Computed values

Crystal  Space group  Theory  Average volume per atom [Å³/atom]  experiment
Al5SbP2As2  P1, #1  PET-MAD-S 1.6 (machine-learned potential)  23.1  -
TiSiO4  Cmmm  PBE  9.4  -
Rb2ZrF6  P-3m1, #164  PW91  17.6  volume = 17.60 Å³/atom (diffraction)
Mn2Fe3  Fmmm, #69  PBEsol  10.7  -
fluorite-type CoSi2  Fm-3m  RPBE  13.0  volume = 12.87 Å³/atom (diffraction)
BiBr3  C2/m  PET-MAD-S 1.6+D3(BJ) (machine-learned potential)  35.2  volume = 36.37 Å³/atom (diffraction)
defect stannite ZnIn2Se4  I-42m  PBE+D3(BJ)  27.4  ZnIn2Se4 (I-4): volume = 26.60 Å³/atom (diffraction)
TaNbC2  R-3m, #166  PBEsol  11.0  -